Calculated properties

* C6H16Ga2Cl4N2 [P-1]: HSE06+D3 mean atomic volume 12 Å3/atom
* MgO12V5 [C2], ε_[100] = -1%, uniaxial: DFT (r2SCAN) mean atomic volume 13 Å3/atom
* Ga4HfTi5 [P4/m]: PET-OMat-S (machine-learned potential) mean atomic volume 17 Å3/atom
* C4N5S3 [P-1], -1% biaxial strain in the (100) plane: rVV10 mean atomic volume 13 Å3/atom; vs measured: unstrained C4N5S3 (P-1): volume 13.91 Å³/atom (293 K, diffraction)
* V2MoS8 [Cmm2]: DFT (r2SCAN) mean atomic volume 27 Å3/atom
* GeRh [F-43m]: AM05 mean atomic volume 20 Å3/atom; vs measured: GeRh (Pnma): volume 15.01 Å³/atom (diffraction)
* MgIrNiIn [F-43m]: r²SCAN-L mean atomic volume 15 Å3/atom
* GaNiSc [P-62m], ε_[1-100] = -3%, uniaxial: DFT (r2SCAN) mean atomic volume 15 Å3/atom
* Mg3ZnO4 [R-3m]: MACE-MPA-0 (machine-learned potential) mean atomic volume 10 Å3/atom
* V6MnCo [Cmmm], at 7.5 GPa: hybrid DFT (HSE06) mean atomic volume 12 Å3/atom
* HfIn2Rh4Si [P4/mmm], under biaxial strain of -2% in the (001) plane: PET-OMat-S (machine-learned potential) mean atomic volume 16 Å3/atom
* zircon-type LaO4V, ε_[100] = -2%, uniaxial: DFT (r2SCAN) mean atomic volume 15 Å3/atom; vs measured: unstrained LaO4V (P21/c): volume 13.91 Å³/atom (diffraction)
* Ag6Co [R-3m]: EAM (force field) mean atomic volume 17 Å3/atom
* GeO8Si2Ti [P3]: PET-OMAD-S (machine-learned potential) mean atomic volume 18 Å3/atom
* ZnBiAsO5 [P-1]: hybrid DFT (HSE06) mean atomic volume 14 Å3/atom
* Sc2PdCu [P4/mmm]: DFT (r2SCAN) mean atomic volume 18 Å3/atom